Simulation summary

Formula; Symmetry; System; experimental value; Functional; Remark; Result
Mo₃WTa₂; Amm2; -; -; PET-MAD-S 1.6 (machine-learned potential); -; "shear modulus (Hill average) 85.82 GPa; Young's modulus (Hill average) 223.1 GPa; Poisson's ratio (Hill average) 0.300; longitudinal speed of sound in a polycrystal 4.623 km/s; transverse speed of sound in a polycrystal 2.473 km/s; elastic Debye temperature 323.4 K"
MoWS₂Se₂; -; Bi_Se center (next to 1 Mo and 2 W) in a sheet, 1/12 substitution; -; DFT (PBE); doubtful; electron affinity 5.58 eV
In₇Pt₃; Im3̄m; Cd_In center (4-fold site), 1/28 substitution; -; r2SCAN meta-GGA; -; density of states within about 0.4 eV of the Fermi level 0.251 states/eV per atom
ε-indium monoselenide; -; 2D slab, 1L; InSe (P-6m2): optical gap = 2.84 eV (film, 1 layer, 300 K, photoluminescence); PBE+D3(BJ); -; calculated band gap 1.63 eV
(112̄0) Fe₂MoHfSb₂ surface; R3m; 6.3 Å thin film; -; DFT (PBEsol); doubtful; surface energy 2.12 J/m2
(112̄0) hexagonal close-packed yttrium surface; -; 5.4 Å thin film; -; rev-vdW-DF2; -; density of states within about 0.2 eV of the Fermi level 2.099 states/eV per atom
SnGeSi₁₀; Pm; -; -; optB88-vdW; doubtful: the gap is so narrow that the bands may be inverted; mean electron mass 0.31 m_e
Co2NiSi6; P-3m1; Ge substituting for Si (next to 4 Co), 1 in 24; -; DFT-LDA; -; density of states within about 0.4 eV of the Fermi level 0.260 states/eV per atom
NbTaC₂; C2/m; Mo_Nb center, 12.5% Mo substitution; -; r2SCAN meta-GGA; -; density of states within about 0.4 eV of the Fermi level 0.320 states/eV per atom
ZrHfN₂; P6̄m2; -; -; DFT (PBEsol); -; "density of states within about 0.2 eV of the Fermi level 0.274 states/eV per atom; shear modulus (Hill average) 171.4 GPa; Young's modulus (Hill average) 425.8 GPa; elastic constant C11 533.4 GPa; elastic constant C12 150.6 GPa; elastic constant C13 136.1 GPa"
dipotassium molybdate; P1̄; Ba_K center (site 2 of 2), 1/8 substitution; -; DFT-LDA; -; "net spin moment of the cell 0.954 μB; largest spin moment on one atom 0.500 μB"
Ga₂NP; P3m1; Si_Ga center (next to 1 N), 25% Si substitution; -; DFT (PBE); doubtful; density of states within about 0.4 eV of the Fermi level 0.189 states/eV per atom
PZT 50/50; Amm2; -; -; BLYP; doubtful: it includes the strain energy of another functional's geometry; energy of formation -2.53 eV/atom
Zr2Fe; I4/mcm; (101) surface, 4.2 Å film; -; DFT (PBEsol); -; density of states within about 0.2 eV of the Fermi level 1.252 states/eV per atom
Si₂GeO₆; C2; -; -; rigid-ion Morse (force field); -; volume 13.7 Å³/atom
PbSe; -; (110) film, about 13 Å thick, with Ge for the outermost Pb; -; HSE06@PBE; -; calculated band gap 1.03 eV